First-principles data

| Crystal | Symmetry | Case | Theory | Mean atomic volume [Å³/atom] | experiment |
|---|---|---|---|---|---|
| LaRh3B | Pm-3m | +2.25% uniaxial strain along [001] | WC | 15.5 | unstrained LaRh3B (Pm-3m): volume = 15.27 Å³/atom (diffraction) |
| cubic ordered Sn0.5Ge0.5 | #216 | - | MACE-MPA-0 (machine-learned potential) | 28.5 | - |